DFT results

Within LDA, Zr2Sn (space group P63/mmc, no. 194) (remark: doubtful: it includes the strain energy of another functional's geometry) is found to have a formation energy from the elements of -0.53 eV per atom.
The (010) surface of SrAuP (space group Cmc21) (11.5 Å film) was studied in GGA-PBEsol, where its surface energy per unit area equals 0.79 J m-2.
Within TM, Zn substituting for Ge in Ni2Ge (space group P63/mmc) (1 in 12) is found to have a density of states within about 0.4 eV of the Fermi energy of 0.574 states/eV per atom.
LaOBr (space group P4/nmm) was studied in HSE (remark: doubtful: it relaxed to a cell whose proportions differ from the given one's by over 8%), where its calculated minimum direct energy gap equals 5.518 eV. Experiment gives it an optical gap of 5.35 eV (powder, diffuse reflectance edge).
ScRh4Ga3 (space group R-3m, no. 166) was studied in GGA-PBEsol, where its lowest zone-centre optic mode frequency (negative when imaginary) equals 114.4 cm^-1.
P_Te in Y4As3Te (space group Pmmm, no. 47) (1 out of 4) was studied in HSE, where its density of states within about 0.4 eV of the Fermi energy equals 0.177 states/eV per atom.
Y_Hf in Hf2TiSe4Te2 (space group C2/m, no. 12) (1 out of 6) was studied in HSE06+D3(BJ) (remark: doubtful: it includes the strain energy of another functional's geometry), where its ΔE_sub equals -0.43 eV.
Within optPBE-vdW, B_Te in Hf3Te2 (space group I4/mmm, no. 139) (dopant: B, 10%) is found to have a density of states within about 0.4 eV of the Fermi energy of 0.639 states/eV per atom.
LiAg4Zn4 (space group I4/mmm) was studied in HSE03, where its density of states within about 0.4 eV of the Fermi energy equals 0.241 states/eV per atom.
A nanosheet of Cu2Bi2O2SSe (space group P4mm, no. 99) (1-layer) was studied in SOGGA, where its calculated energy gap equals 0.00 eV. When bulk BiCuOS0.5Se0.5 (alloy, P4/nmm) is measured, the band gap is 0.89 eV (infrared diffuse reflectance).
Within MACE-MPA-0 (machine-learned potential), Ag2GeS3 (space group Cc, no. 9) is found to have an incompressibility of 49 GPa.
Within HSE, a (110)-oriented surface of RuPt5Pd4 (space group P4/mmm, no. 123) (7.7 Å thin film) is found to have a calculated energy gap of 0.00 eV.
Within r2SCAN+SOC, V_Ge^0 (next to 5 Ge, 3 Mo and 2 Ti) in TiMoGe4 (space group C2/m, no. 12) (periodic cell with 36 atoms) is found to have a density of states within about 0.4 eV of the Fermi energy of 0.460 states/eV per atom.
Within DD-r2SCANH, Mn_Zn (site 1 of 2) in Mg2CdZn2O5 (space group Imm2, no. 44) (1 out of 10) is found to have a calculated width of the largest electronic gap close to EF of 2.963 eV, a calculated ε(lowest unoccupied) − ε(highest occupied) of 2.963 eV, a total magnetization of the cell of 5 Bohr magnetons and a maximum local spin moment of 4.298 Bohr magnetons.
Ti_Zr (site 1 of 3) in Zr10Si7 (space group P-31m, no. 162) (1 out of 30) was studied in r²SCAN, where its density of states within about 0.4 eV of the Fermi energy equals 0.570 states/eV per atom.
Within GGA-PBEsol, Y_Pt^0 (5-fold site) in Y2Pt3AgGe4 (space group P-4m2, no. 115) (30-atom supercell, elemental reference states) is found to have an E_form of 3.04 eV.
A (010)-oriented surface of CaNi2P4 (space group Fddd, no. 70) (4.6 Å thin film) was studied in HSE, where its WF equals 4.10 eV.
Within vdW-DF2, a (010)-oriented surface of BaZn2Al5 (space group Immm, no. 71) (11.0 Å thin film) is found to have a WF of 4.18 eV.
Within HSE, the (010) surface of Ca2Pt2GaSn3 (space group Cm) (10.9 Å film) (remark: doubtful: it includes the strain energy of another functional's geometry) is found to have a surface energy per unit area of 0.90 J m-2.
Sn4SeS3C4N4F4 (space group Pm, no. 6) was studied in B3LYP (remark: doubtful: it includes the strain energy of another functional's geometry), where its energy relative to the composition-weighted average of SnSCNF and SnSeCNF in their Pnma forms equals 0.039 meV/atom.
Within LDA, a (010)-oriented surface of CaIr2B2 (space group Fddd, no. 70) (4.6 Å thin film) (remark: doubtful) is found to have a density of states within about 0.2 eV of the Fermi energy of 0.366 states/eV per atom.
Within PET-OMat-S (machine-learned potential), yttrium platinum borocarbide (space group I4/mmm, no. 139) is found to have a formation energy from the elements of -0.66 eV per atom.
Within HSEsol, TiCr3C2N2 (space group C2/m) is found to have a calculated energy gap of 0.00 eV.
Sb_P in Sr3MgP (space group Pm-3m, no. 221) (1 out of 8) was studied in AM05, where its density of states within about 0.4 eV of the Fermi energy equals 0.902 states/eV per atom.
Within r2SCAN+D3(BJ)-ATM+SOC, V_Pd^0 in Ir2PdZn4 (space group I4/mmm, no. 139) (periodic cell with 28 atoms) is found to have a density of states within about 0.4 eV of the Fermi energy of 0.295 states/eV per atom.
Within LDA, Bi_Se (site 4 of 4) in ordered In0.5Ga0.5Se (space group P3m1, no. 156) (1 out of 16) (remark: doubtful: the moment doesn't fit the electron count, so bands are partly filled on this k-mesh) is found to have a calculated ε(lowest unoccupied) − ε(highest occupied) of 0.000 eV.
Within GGA-PBEsol, AlB3PSb2As (space group Pm, no. 6) (remark: doubtful: the cell and its end members may not have kept one structure) is found to have an energy relative to the composition-weighted average of AlB3PAs3 and AlB3PSb3 in their Pm forms of -41.40 meV/atom.
Within rev-vdW-DF2, Cd_Ge (site 2 of 3) in IrGe4 (space group P3121, no. 152) (1 out of 24) is found to have a density of states within about 0.4 eV of the Fermi energy of 0.289 states/eV per atom.
Ru_Co (site 4 of 4) in FeCo7Pt8 (space group C2/m, no. 12) (1 out of 21) was studied in GGA-PBEsol, where its density of states within about 0.4 eV of the Fermi energy equals 1.143 states/eV per atom, its spin polarization around the Fermi energy equals -48.33 %, its total magnetization of the cell equals 54.17 Bohr magnetons and its maximum local spin moment equals 2.987 Bohr magnetons.
SrPb2O2Cl2 (space group C2/m, no. 12) was studied in r²SCAN, where its calculated width of the largest electronic gap close to EF equals 2.802 eV and its calculated ε(lowest unoccupied) − ε(highest occupied) equals 2.802 eV.
Within PET-OMAD-S (machine-learned potential), Rb2MgClBr3 (space group Immm, no. 71) is found to have a lowest zone-centre optic mode frequency (negative when imaginary) of 38.72 cm^-1.
Within HSE, a (101)-oriented surface of FePt5 (space group P4/mmm, no. 123) (8.0 Å thin film) is found to have a density of states within about 0.2 eV of the Fermi energy of 0.531 states/eV per atom, a spin polarization around the Fermi energy of -36.14 % and a maximum local spin moment of 3.695 Bohr magnetons.